DFT results

When rhombohedral bismuth ferrite in R3c, no. 161 (-3% biaxial strain parallel to (0001)) is calculated with PBEsol0, the calculated minimum direct energy gap is 4.381 eV, the largest atomic spin magnetic moment is 4.014 μ_B, the strain energy is 24.71 meV per atom and the average in-plane normal stress (+ tensile, − compressive) is -11.25 GPa. In experiments on BiFeO3 (R3c), the ordered moment is 3.9 μB (for Fe, give or take 0.2, including the spin that spreads onto neighbouring oxygen, at 5 K, by inelastic neutron scattering, on a single crystal).
We ran PBEsol on Mn2CoIn in F-43m, no. 216 (-1.5% (111) biaxial strain, out-of-plane dimension fixed) (remark: not the ground state) and found that its frequency of the lowest Γ-point optical mode (negative values denote imaginary frequencies) is 160.2 cm-1.
We ran rev-vdW-DF2+SOC on ScNiCoIn in F-43m, no. 216 (in the unit cell of ScIrCoIn) and found that its calculated bandgap is 0.00 eV.
We ran HSE06 on Pd4GeSi in P4/mmm, no. 123 and found that its compression modulus is 161 GPa.
When NaHgBiF6 in P3, no. 143 is calculated with PBEsol, the frequency of the lowest Γ-point optical mode (negative values denote imaginary frequencies) is 59.22 cm-1, the mean clamped-ion dielectric constant is 3.375, the long-wavelength index of refraction (isotropic average) is 1.837 and the birefringence (ne − no) is 0.053.
We ran HSE06+D3(BJ) on C2F6O3 in P-1, no. 2 (pressure: 6 GPa) and found that its calculated bandgap is 7.86 eV.
We ran AM05 on Au8Sn in I4/mmm, no. 139 (remark: doubtful: it includes the strain energy of another functional's geometry) and found that its enthalpy of formation is -0.02 eV/atom.
We ran HSE06 on A15 Ta3Ge in Pm-3n and found that its enthalpy of formation is -0.24 eV/atom.
When Hf8Ag2CuNi in I4/mmm, no. 139 is calculated with PBEsol, the S-wave velocity of the polycrystalline material is 2.153 km s⁻¹ and the θD from the mean sound velocity is 269.3 K.
We ran PBEsol on Ga2Al2PBi3 in R3m, no. 160 (in the unit cell of Ga2Al2PSb3) and found that its DOS near EF (about ±0.2 eV) is 0.086 states/eV per atom.
We ran PET-MAD-S 1.6 (machine-learned potential) on Cu6SnMoSe4S4 in Imm2, no. 44 and found that its frequency of the lowest Γ-point optical mode (negative values denote imaginary frequencies) is 53.75 cm-1.
We ran PBEsol on K2UO4 in I4/mmm and found that its enthalpy of formation is -2.66 eV/atom. Experimentally, it has a formation enthalpy of -1920 kJ/mol, or -2.843 eV/atom (298.15 K, solution calorimetry).
We ran M05-2X on ZnCN2 in R-3m and found that its calculated minimum direct energy gap is 7.524 eV.
We ran vdW-DF3-opt2 on GePTe3 in R-3, no. 148 (+3% biaxial strain parallel to (0001)) and found that its strain energy is 11.70 meV per atom and its average in-plane normal stress (+ tensile, − compressive) is 2.110 GPa.
When Cd3Pt4Al in I4/mmm, no. 139 is calculated with r2SCAN, the enthalpy of formation is -0.54 eV/atom.
When Zn4InGaO7 in P63/mmc, no. 194 (-2.4% biaxial strain parallel to (0001)) is calculated with r2SCAN, the perpendicular strain ε⊥ along the (0001) normal is 2.087 %.
We ran PBEsol on Sc6Co3RuNi2 in I4mm, no. 107 and found that its enthalpy of formation is -0.45 eV/atom.
We ran HSE06 on CdHgZn2Se4 in P-42m, no. 111 ([110], [001] shear strain component = +1.5%) (remark: without LO-TO splitting) and found that its highest Γ-point phonon frequency is 196 cm-1.
When TlMgBiBr6 in P312, no. 149 is calculated with HSE06, the calculated bandgap is 3.92 eV.
We ran HSE06 on NaHSe in P21/m and found that its enthalpy of formation is -0.66 eV/atom. Measurements on NaHSe (II, R-3m) find a formation enthalpy of -27.8 kcal/mol.
When In2SiS in I-42d, no. 122 is calculated with LDA, the volume per atom is 26.1 A^3/atom.
When Ge5Si in I-4m2, no. 119 (+1.6% biaxial strain parallel to (001)) is calculated with PET-MAD-S 1.6 (machine-learned potential), the strain energy is 3.826 meV per atom and the average in-plane normal stress (+ tensile, − compressive) is 1.678 GPa.
When SrCu2SiSe4 in I-42m, no. 121 is calculated with HSE06, the conduction-band effective mass is 0.19 m₀.
We ran PET-OMat-S (machine-learned potential) on Mg3BN3 in P4/mmm (+1.5% biaxial strain in the (001) plane) (remark: without LO-TO splitting) and found that its highest Γ-point phonon frequency is 1713 cm-1.
We ran BEEF-vdW on Pb4C3Ge in I-42m, no. 121 and found that its volume per atom is 22.9 A^3/atom.
When Zn2Hg2SeTe3 in P3m1, no. 156 (-2.4% biaxial strain parallel to (10-10)) is calculated with r2SCAN (remark: without LO-TO splitting), the highest Γ-point phonon frequency is 194 cm-1.
When HfTe in P-6m2, no. 187 is calculated with MS-PBEl, the volume per atom is 22.9 A^3/atom.
We ran PBEsol on CoAgSn2 in P-3m1, no. 164 and found that its volume per atom is 19.1 A^3/atom.
We ran PBEsol on CsCdP in P63/mmc (remark: without LO-TO splitting) and found that its highest Γ-point phonon frequency is 270 cm-1.
When Al2PAs in P3m1 (-1.5% uniaxial strain along [0001]) is calculated with r2SCAN, the unit-cell edge length a is 3.944 Å, the unit-cell parameter c is 6.369 Å, the crystallographic density Dx is 3.095 g cm⁻³, the mean nearest-neighbor separation is 2.384 Å, the shortest P–neighbor distance in the first coordination shell is 2.361 Å and the first-shell P bond distance (max.) is 2.391 Å.
When CaIrPtSi2 in I-4m2, no. 119 is calculated with HSE06, the calculated bandgap is 0.00 eV.
We ran PBEsol on orthorhombic nickel germanide in Pnma, no. 62 and found that its volume per atom is 13.1 A^3/atom. Experimentally, it has a volume of 13.40 Å³/atom (diffraction).